DFT results

compound	symmetry	system	lab value	theory	remark	result
CoNi2Cd	P4/mmm	-	-	DFT (r2SCAN)	-	compression modulus 158 GPa
Co3 Ge2 Pt1	P-6m2, hexagonal	-	-	N12	-	theoretical VBM–CBM gap 0.00 eV
Ba2 Cu1 Pt1 Sb2	P-6m2, hexagonal	+1.5% biaxial strain in the (0001) plane	-	MACE-MPA-0 (machine-learned potential)	-	mean atomic volume 30.4 Å^3/atom
Ti4FeCo3	I4/mmm	I4/mmm order with 42% unlike pairs	-	DFT (r2SCAN)	doubtful: it includes the strain energy of another functional's geometry	energy relative to the P4/mmm ordering -3.879 meV/atom
Mg4 O8 Si1 Sn1	P3m1, trigonal	-2% uniaxial strain along [1-100]	-	DFT-LDA	-	CBM effective mass 0.41 m_0
Ga1 In1 P2	P3m1, trigonal	-	-	PET-OMat-S (machine-learned potential)	-	mean atomic volume 23.6 Å^3/atom
VSe	P63/mmc	+1.2% biaxial strain in the (10-10) plane	-	DFT-LDA	not the ground state	theoretical VBM–CBM gap 0.00 eV
cubic K3ScF6	Fm-3m, cubic	-	-	rSCAN	-	theoretical VBM–CBM gap 7.17 eV
Ga1 Nb1 O4	Cmmm, orthorhombic	-	-	DFT-LDA	-	theoretical lowest direct bandgap 1.621 eV
S1 Zn1	P63/mmc, hexagonal	-	S1 Zn1 (phase not stated): band gap 3.6 eV (bulk)	hybrid DFT (HSE06)	-	theoretical VBM–CBM gap 3.03 eV
Hf4CoGa	P4/mcc	-	-	PBEsol+DMFT	-	largest local d moment surviving at long times in the paramagnet 0.130 μB; largest instantaneous d-shell moment m_inst 1.433 μB; mass enhancement m*/m 1.046
pyrite-type TiO2	Pa-3	-	TiO2 (P42/mnm): volume 10.41 Å³/atom (diffraction)	DFT (r2SCAN)	-	mean atomic volume 9.6 Å^3/atom
Co4 Mn3	I4mm, tetragonal	-	-	DFT (PBEsol)	-	E_f 0.10 eV atom⁻¹
Ba3SrNb2O9	P-3m1	+2.4% uniaxial strain along [11-20], other dimensions held	-	hybrid DFT (HSE06)	-	theoretical lowest direct bandgap 4.418 eV
Cd2 Ge2 O7 Zn1	P-421m, tetragonal	-	-	DFT (PBEsol)	-	mean atomic volume 13.6 Å^3/atom
CdSn4Se5	I4/m	+1.5% biaxial strain in the (001) plane, other dimensions held	-	DFT (r2SCAN)	doubtful: the cells may differ in a second way, such as a distortion that only some of them made, so their differences needn't come from the stated change	strain energy per atom 6.379 meV/atom; mean biaxial stress (tension positive) 1.804 GPa
Ti5S4Se6	C2/m	C2/m order with 53% unlike pairs	-	r2SCAN+D3(BJ)	-	D(E) averaged from about 0.4 eV below to about 0.4 eV above EF 0.250 states/eV per atom
Al1 Cu3 Ni1	I4mm, tetragonal	at 7.5 GPa	-	hybrid DFT (HSE06)	-	mean atomic volume 11.5 Å^3/atom
Ag1 Ga1 O1 S1	C2, monoclinic	-	-	SevenNet-0 (machine-learned potential)	doubtful: a label or description may not fit the structure that was computed	mean atomic volume 17.7 Å^3/atom
Ti3WO8	Immm	-	-	hybrid DFT (HSE06)	-	E_f -2.82 eV atom⁻¹
Au1 In5 La1	P4/mmm, tetragonal	-	-	DFT (r2SCAN)	-	density ρ 8.423 g/cm^3; average nearest-neighbor distance 3.003 angstrom; a-axis length 4.848 angstrom; cell parameter along the c axis 7.631 angstrom; average of the 8 shortest interatomic distances from the Au site 2.877 angstrom
VTaCTe2	P3m1	-	-	PET-OMat-S (machine-learned potential)	doubtful: it includes the strain energy of another functional's geometry	E_f -0.44 eV atom⁻¹
Ba1 H1 O2 V1	P4/mmm, tetragonal	-	-	DFT (r2SCAN)	-	D(E) averaged from about 0.2 eV below to about 0.2 eV above EF 0.338 states/eV per atom; spin polarization near the Fermi level 100 %; maximum site-projected spin moment 1.833 μB
C2 Ge2 Nb3 Ti1	P3m1, trigonal	-	-	DFT-LDA	-	D(E) averaged from about 0.2 eV below to about 0.2 eV above EF 0.465 states/eV per atom
Ag1 Sc1 Se2	P3m1, trigonal	on the lattice of ScAgS2	-	MS-PBEl	-	theoretical VBM–CBM gap 1.16 eV
Al1 O6 Sr2 Ta1	P4/mmm, tetragonal	P4/mmm order with 33% unlike pairs	-	DFT (PBEsol)	-	median optical transition energy E_med 8.428 eV; energy relative to the Fm-3m ordering 55.15 meV/atom
C6H14N8NiO2	P21/c	at 2 GPa	-	hybrid DFT (HSE06)	-	theoretical VBM–CBM gap 2.87 eV
Sc2Ni2Zn	Immm	at 4 GPa	-	DFT (r2SCAN)	-	first-shell Ni bond distance (max.) 2.775 angstrom; volumetric strain -3.230 %
As2 Ba1 O8 Ti1	C2/m, monoclinic	-	-	SCAN	-	absorption edge at α = 10 μm⁻¹ 3.945 eV; reflectance at 589 nm 10.78 %; n at 589 nm 1.977; imaginary part of the refractive index at 589 nm 0.000; n at 193 nm 2.171; imaginary part of the refractive index at 193 nm 0.737
Al1 Ga1 In2 O6	Cm, monoclinic	+0.5% biaxial strain in the (010) plane	-	DFT (PBEsol)	doubtful	orientationally averaged effective hole mass (harmonic average) 3.470 m_0
Ba2 Mn1 O3	P-3m1, trigonal	-	-	DFT (PBEsol)	-	E_f -1.96 eV atom⁻¹
C16H11ClO	P1	-1% biaxial strain in the (001) plane	-	r2SCAN+D3(BJ)	doubtful	CBM effective mass 5.83 m_0